Task: estimate the r2SCAN result for C15 ZrCo2.
Answer: average volume per atom 14.0 A^3/atom
Experiment gives ZrCo2 (Fd-3m) a volume of 13.89 Å³/atom (diffraction).

Q: What does r2SCAN give for the (111) Ti2NbN3 surface (P4/nmm)?
A: The E_surf is 1.46 J/m².